DFT results

1. Zn2SSe (space group R3m): PBEsol (remark: without LO-TO splitting) maximum zone-center phonon frequency (no LO-TO splitting) 301 1/cm
2. Sb2Te3 (space group #166), +3% [11-20] uniaxial strain: PBE+D3(BJ) (remark: without LO-TO splitting) maximum zone-center phonon frequency (no LO-TO splitting) 163 1/cm; vs experimental value: unstrained Sb2Te3 (rhombohedral, R-3m): highest zone-centre phonon = 165 cm⁻¹ (Raman spectroscopy)
3. AgIn (space group #187), (0001) in-plane biaxial strain of +4.5%: PET-OMat-S (machine-learned potential) (remark: without LO-TO splitting) maximum zone-center phonon frequency (no LO-TO splitting) 138 1/cm
4. RuAs2 (space group Pnnm), on the lattice of RuP2: PBEsol (remark: without LO-TO splitting) maximum zone-center phonon frequency (no LO-TO splitting) 396 1/cm
5. MoO9Te2 (space group #65): PET-OMat-S (machine-learned potential) (remark: without LO-TO splitting) maximum zone-center phonon frequency (no LO-TO splitting) 849 1/cm
6. cuprite-type Ag2O: PBEsol (remark: without LO-TO splitting) maximum zone-center phonon frequency (no LO-TO splitting) 565 1/cm; vs experimental value: highest zone-centre phonon = 540 cm⁻¹ (powder, 300 K, far-infrared absorption)
7. ordered In0.2Ga0.6Al0.2P (space group #160), (0001) in-plane biaxial strain of +1.5%: PBEsol (remark: without LO-TO splitting) maximum zone-center phonon frequency (no LO-TO splitting) 444 1/cm
8. YSc2N3 (space group Immm), at 2 GPa: PBE (remark: without LO-TO splitting) maximum zone-center phonon frequency (no LO-TO splitting) 541 1/cm
9. CaCl4Zn (space group #10): SevenNet-0+D3(BJ) (machine-learned potential) (remark: without LO-TO splitting) maximum zone-center phonon frequency (no LO-TO splitting) 276 1/cm
10. Pb2TiMoO6 (space group Fm-3m): SevenNet-l3i5 (machine-learned potential) (remark: without LO-TO splitting) maximum zone-center phonon frequency (no LO-TO splitting) 717 1/cm
11. Cl6CuK2P (space group #225): PBEsol (remark: without LO-TO splitting) maximum zone-center phonon frequency (no LO-TO splitting) 283 1/cm
12. GeMgO2 (space group #156): CHGNet 0.3.0 (machine-learned potential) (remark: without LO-TO splitting) maximum zone-center phonon frequency (no LO-TO splitting) 563 1/cm
13. NiSi (space group #59), at 12 gigapascals: PBEsol (remark: without LO-TO splitting) maximum zone-center phonon frequency (no LO-TO splitting) 461 1/cm; vs experimental value: NiSi (Pnma): highest zone-centre phonon = 398 cm⁻¹ (film, Raman scattering at room temperature)
14. ordered Si0.5Sn0.5 (space group #186), (0001) in-plane biaxial strain of +0.5%: LDA (remark: without LO-TO splitting) maximum zone-center phonon frequency (no LO-TO splitting) 347 1/cm
15. L12 AuCu3 (space group Pm-3m): PET-OMAD-S (machine-learned potential) (remark: without LO-TO splitting) maximum zone-center phonon frequency (no LO-TO splitting) 218 1/cm
16. MoSeTe (space group #186): rev-vdW-DF2 (remark: without LO-TO splitting) maximum zone-center phonon frequency (no LO-TO splitting) 311 1/cm
17. Ca2HfO6Pt (space group #12): PET-OMat-S (machine-learned potential) (remark: without LO-TO splitting) maximum zone-center phonon frequency (no LO-TO splitting) 700 1/cm
18. GeO2Pb (space group #36): SevenNet-l3i5 (machine-learned potential) (remark: without LO-TO splitting) maximum zone-center phonon frequency (no LO-TO splitting) 522 1/cm
19. CuPt-ordered Ga0.5Al0.5As: GFN1-xTB (tight binding) (remark: without LO-TO splitting) maximum zone-center phonon frequency (no LO-TO splitting) 322 1/cm
20. O6SnSrTa2 (space group #123): MACE-MPA-0 (machine-learned potential) (remark: without LO-TO splitting) maximum zone-center phonon frequency (no LO-TO splitting) 607 1/cm
21. HfO6Pb2Sn (space group #99): MACE-MPA-0 (machine-learned potential) (remark: without LO-TO splitting) maximum zone-center phonon frequency (no LO-TO splitting) 710 1/cm
22. As2CaPd2 (space group #139), (001) in-plane biaxial strain of -3%: PBEsol (remark: without LO-TO splitting) maximum zone-center phonon frequency (no LO-TO splitting) 253 1/cm
23. hcp Cu: PET-OMat-S (machine-learned potential) (remark: without LO-TO splitting) maximum zone-center phonon frequency (no LO-TO splitting) 245 1/cm
24. O6PbSrTi2 (space group #225): PBEsol (remark: without LO-TO splitting) maximum zone-center phonon frequency (no LO-TO splitting) 813 1/cm